{"formula": "Hf2 O9 Sr3 Zr1", "sg": "P4/mmm", "case": "under biaxial strain of +3% in the (001) plane, other dimensions fixed", "xc": "HSE06@PBE", "theoretical smallest valence-to-conduction band gap at the same k-point [eV]": 5.525}
{"formula": "NaMnO2", "sg": "P-1", "case": "-2.4% biaxial strain in the (001) plane", "xc": "PET-OMat-S (machine-learned potential)", "V/N [Å3/atom]": 10.9, "experiment": "unstrained NaMnO2 (C2/m): volume = 10.70 Å³/atom (diffraction)"}